Simulation summary

At the TM level, Al-site Hg (Hg$_{\mathrm{Al}}$) (site 2 of 6) in trigonal AgAl$_6$Cu$_3$ (P3m1, no. 156) (1 out of 18) (remark: doubtful: it includes the strain energy of another functional's geometry) shows a substitution energy E$_{sub}$ of 0.17 eV. At the hybrid DFT (HSE06) level, the (110) tetragonal CrNbRuTa surface (P4mm, no. 99) (film 6.6 angstroms in thickness) shows a density of states N(E) averaged over approximately E$_F$ ± 0.2 eV of 0.381 states/eV per atom, a spin polarization P close to the Fermi level of -12.71 % and a maximum local spin moment of 3.304 Bohr magnetons. At the r2SCAN+SOC level, a neutral Rh vacancy (V$_{\mathrm{Rh}}$) in tetragonal AgRh$_2$Sc$_3$ (P4/mmm, no. 123) (supercell size: 24 atoms) shows a density of states N(E) averaged over approximately E$_F$ ± 0.4 eV of 0.664 states/eV per atom. At the hybrid DFT (HSE06) level, the (10$\bar{1}$0) rhombohedral In$_5$Sn surface (R32, no. 155) (film 6.6 angstroms in thickness) shows a computed bandgap of 0.00 eV. According to DFT (LDA), the (001) monoclinic Cs$_2$MoO$_2$S$_2$ surface (C2/c, no. 15) (film 8.7 angstroms in thickness) has a computed minimum vertical band gap of 2.415 eV. According to TM, Ga-site P (P$_{\mathrm{Ga}}$) (6-fold site) in orthorhombic Ca$_2$Ga$_2$O$_5$ (Ima2, no. 46) (1 out of 8) (remark: doubtful: it includes the strain energy of another functional's geometry) has a substitution energy E$_{sub}$ of 2.77 eV. According to DFT (LDA), the (110) surface of Nb5Mo (P4/mmm) (9.2 Å film) has an electron work function of 4.71 eV. At the DFT (LDA) level, Hg-site In (In$_{\mathrm{Hg}}$) in orthorhombic CsHgLiSe$_2$ (Cmme, no. 67) (1 out of 6) (remark: doubtful: it includes the strain energy of another functional's geometry) shows a substitution energy E$_{sub}$ of 0.89 eV. According to r2SCAN+SOC, the (001) monoclinic C$_4$Nb$_2$Ti$_3$ surface (C2/m, no. 12) (film 19.6 angstroms in thickness) (remark: doubtful: it includes the strain energy of another functional's geometry) has a surface energy σ of 2.50 J m-2. According to mBEEF, the neutral Mg self-interstitial (Mg$_{\mathrm{i}}$) in tetragonal InMg$_{14}$Sn (P4/mmm, no. 123) (32-atom supercell, referenced to the pure elements) (remark: doubtful: it includes the strain energy of another functional's geometry) has a formation energy E$_f$ of 1.86 eV. According to DFT-PBEsol, tetragonal ordered CdS$_{0.5}$Te$_{0.25}$Se$_{0.25}$ (I$\bar{4}$, no. 82) has an electron effective mass m* of 0.07 m_0. At the r2SCAN+rVV10 level, tetragonal BiGaPt$_2$Zr$_2$ (I$\bar{4}$2d, no. 122) shows a cell volume per atom of 21.1 Å^3/atom. According to SG4, Cl_S in Hg₃SSeTe (Imm2, no. 44) (on 1 of 5 sublattice sites) has a computed HOMO-LUMO energy gap ΔE$_{HL}$ of 0.000 eV. According to DFT-PBEsol, a neutral S-on-P antisite in UPS (P4/nmm) (24-atom cell) has a density of states N(E) averaged over approximately E$_F$ ± 0.4 eV of 1.589 states/eV per atom, a spin polarization P close to the Fermi level of 63.11 %, a net spin magnetic moment per cell of 15.88 Bohr magnetons and a maximum local spin moment of 1.712 Bohr magnetons. At the TASK level, epsilon-tantalum mononitride (P$\bar{6}$2m, no. 189) shows a density of states N(E) averaged over approximately E$_F$ ± 0.4 eV of 0.089 states/eV per atom. At the DFT (LDA) level, a neutral Se vacancy (V$_{\mathrm{Se}}$) in monoclinic C$_3$Cl$_4$Se$_2$ (P2$_1$/m, no. 11) (36-atom supercell, referenced to the pure elements) (remark: doubtful: it includes the strain energy of another functional's geometry) shows a formation energy E$_f$ of 1.79 eV. At the rVV10 level, monoclinic SnCl$_2$ (tin(II) chloride) (C2/m, no. 12) shows a cell volume per atom of 27.7 Å^3/atom. When SnCl2 (Pnma) is measured, the volume is 26.49 Å³/atom (diffraction). At the rVV10 level, a nanosheet of monoclinic Nb$_2$S$_7$Se$_3$Sn$_3$ (Cm, no. 8) (1 monolayer) shows a VBM depth below vacuum of 5.89 eV. At the vdW-DF3-opt1 level, the (010) monoclinic AgInTe$_3$Zn surface (Cm, no. 8) (film 8.9 angstroms in thickness) shows an electron affinity χ of 4.16 eV. At the DFT (r2SCAN) level, Ru-site Co (Co$_{\mathrm{Ru}}$) (14-fold site) in orthorhombic Al$_4$AuRu$_3$ (Pmmm, no. 47) (1 out of 12) shows a density of states N(E) averaged over approximately E$_F$ ± 0.4 eV of 0.208 states/eV per atom. According to hybrid DFT (HSE06), Ta-site Pt (Pt$_{\mathrm{Ta}}$) in monoclinic indium orthotantalate (1 out of 4) has a substitution energy E$_{sub}$ of 10.42 eV. According to DFT-PBEsol, a neutral Ti vacancy (V$_{\mathrm{Ti}}$) in orthorhombic PdPtTi$_2$ (Cmmm, no. 65) (supercell size: 32 atoms) has a density of states N(E) averaged over approximately E$_F$ ± 0.4 eV of 1.078 states/eV per atom. According to DFT (LDA), the (11$\bar{2}$0) rhombohedral Ag$_4$Al$_3$ surface (R3m, no. 160) (film 7.3 angstroms in thickness) (remark: doubtful) has a density of states N(E) averaged over approximately E$_F$ ± 0.2 eV of 0.391 states/eV per atom. According to DFT-PBEsol, the (11$\bar{2}$0) rhombohedral B$_2$PSb surface (R3m, no. 160) (film 8.6 angstroms in thickness) has a VBM depth below vacuum of 4.89 eV.